DFT results

[LDA] triclinic ordered Ta₁.₅Nb₀.₅O₅ (space group P1, no. 1), V_Ta[0] (site 1 of 3), periodic cell with 28 atoms (remark: doubtful): calculated widest gap near the Fermi level = 1.105 eV
[AM05] K5HBr4 (space group I4/mmm): calculated widest gap near the Fermi level = 3.225 eV, calculated gap between filled and empty levels = 3.225 eV
[PBE0] Cu2As2O7 (space group C2/c) (remark: not the ground state): calculated widest gap near the Fermi level = 4.087 eV, calculated gap between filled and empty levels = 4.087 eV, largest spin moment on one atom = 0.802 μB
[HSE06] orthorhombic CaZrF₆ (space group Cmme, no. 67): calculated widest gap near the Fermi level = 8.646 eV, calculated gap between filled and empty levels = 8.646 eV
[HSE06] tetragonal Hf₂N₂O (space group I4/mmm, no. 139), As_O, substitution level 1/5: calculated widest gap near the Fermi level = 1.008 eV, calculated gap between filled and empty levels = 0.787 eV, net spin moment of the cell = 1 μB, largest spin moment on one atom = 0.357 μB
[revPBE0] M'-YTaO₄, Sb_Ta, substitution level 1/4: calculated widest gap near the Fermi level = 6.479 eV, calculated gap between filled and empty levels = 6.479 eV; vs expt.: YTaO4 (P2/c): optical gap = 5.1 eV (at an unstated temperature, from absorption and luminescence, on a powder)
[r²SCAN+D3(BJ)-ATM] tetragonal ordered In₀.₂Ga₀.₈P (space group I-4, no. 82): calculated widest gap near the Fermi level = 1.918 eV, calculated gap between filled and empty levels = 1.918 eV
[EV93] cubic K₂LaO₆I (space group Fm-3m, no. 225), N_O, dopant: N, 4.17%: calculated widest gap near the Fermi level = 1.952 eV, calculated gap between filled and empty levels = 0.000 eV
[HSE06] delafossite CuAlO2 (space group R-3m), Ag substituting for Al, 1 in 16: calculated widest gap near the Fermi level = 2.247 eV, calculated gap between filled and empty levels = 1.042 eV, net spin moment of the cell = 2 μB, largest spin moment on one atom = 0.779 μB
[HSE12s] CrPO₅, N_P in a sheet, substitution level 1/4: calculated widest gap near the Fermi level = 3.696 eV, calculated gap between filled and empty levels = 3.696 eV, net spin moment of the cell = 4 μB, largest spin moment on one atom = 1.075 μB
[HSE06+D3(BJ)] orthorhombic CuGeO₃ (space group Pmma, no. 51), vanadium replacing germanium, substitution level 1/8 (remark: not the ground state; doubtful): calculated widest gap near the Fermi level = 2.085 eV; vs expt.: undoped CuGeO3 (Pmma): optical gap = 3.5 eV (roughly, at an unstated temperature, from the absorption edge)
[LDA] hexagonal Ga₂S₃ (space group P6₁, no. 169): calculated widest gap near the Fermi level = 1.598 eV, calculated gap between filled and empty levels = 1.598 eV; vs expt.: Ga2S3 (Cc): band gap = 3.2 eV